Simulation summary

| Crystal | Symmetry | Case | Theory | Remark | Result | expt. |
|---|---|---|---|---|---|---|
| ilmenite-type ZnSnO3 | R-3 | V substituting for Zn, 25% V | DFT (LDA) | doubtful: the moment doesn't fit the electron count, so bands are partly filled on this k-mesh | calculated largest gap near E_F 1.670 eV; calculated ε(lowest unoccupied) − ε(highest occupied) 0.000 eV | undoped ZnSnO3 (R-3): band gap = 3.7 eV (powder, optical absorption) |
| orthorhombic LiLaGe2 | Pnma | - | DFT-HSE06 | - | mean density of states in a window of roughly ±0.4 eV centred on E_F 0.213 states/eV per atom | - |
| CoPt4Ni | P4/mmm | (110) surface, 7.7 Å film | DFT-HSE06 | doubtful: it includes the strain energy of another functional's geometry | surface energy γ 2.0 J/m² | - |
| trigonal FeCo3 | P-3m1 | - | DFT-PBEsol | - | v_t (polycrystal) 3.769 km s⁻¹; Θ_D (elastic) 576.1 K | - |
| rhombohedral Mg2InCr3S8 | R-3m | point defect Zn(Cr), 1 out of 6 | AK13 | not the ground state | total spin magnetic moment of the cell 14 μ_B; largest single-site spin moment (m_max) 3.170 μ_B | - |
| monoclinic K2Li2ThS4 | C2/m | (010)-oriented surface, d_slab = 4.1 Å | HISS | - | calculated direct gap E_g,dir 4.013 eV | - |
| D019 WIr3 | - | point defect Mn(W), Mn doping level: 25% | DFT (LDA) | - | mean density of states in a window of roughly ±0.4 eV centred on E_F 0.672 states/eV per atom; spin polarisation near the Fermi level 24.57 %; total spin magnetic moment of the cell 2.574 μ_B; largest single-site spin moment (m_max) 2.419 μ_B | - |
| monoclinic Co2SnGe | P21/c | (001)-oriented surface, d_slab = 5.4 Å | DFT-HSE06 | doubtful: it includes the strain energy of another functional's geometry | surface energy γ 0.6 J/m² | - |
| cubic TiCr2 | Fd-3m | - | DFT-r2SCAN | - | mean density of states in a window of roughly ±0.4 eV centred on E_F 0.600 states/eV per atom | - |
| monoclinic Y6ZnTe3S2 | C2/m | - | DFT-r2SCAN | - | mean density of states in a window of roughly ±0.4 eV centred on E_F 0.392 states/eV per atom | - |
| Co4InSe8 | F-43m | neutral Se vacancy (4-fold site), 26-atom cell, from the pure elements | DFT-r2SCAN | - | formation energy 1.7 eV | - |
| CdHg4S2Se3 | Cm | - | CAM-B3LYP | doubtful: it includes the strain energy of another functional's geometry | mixing enthalpy with respect to Cm Cd5S2Se3 and Cm Hg5S2Se3 2.123 meV per atom | - |
| hexagonal LaAg2Al3 | P6/mmm | neutral point defect Al(i), 36-site supercell | TM | - | mean density of states in a window of roughly ±0.4 eV centred on E_F 0.359 states/eV per atom | - |
| tetragonal NiAlS2 | I-42d | - | DFT-HSE06 | doubtful | calculated electronic band gap 0.4 eV | - |
| tetragonal Rh2AgSi | P4/mmm | (110)-oriented surface, d_slab = 8.1 Å | DFT-r2SCAN | - | mean density of states in a window of roughly ±0.2 eV centred on E_F 0.706 states/eV per atom | - |
| tetragonal Mg5IrPd4 | P4/mmm | - | PET-OMAD-S (machine-learned potential) | - | K_0 107 GPa | - |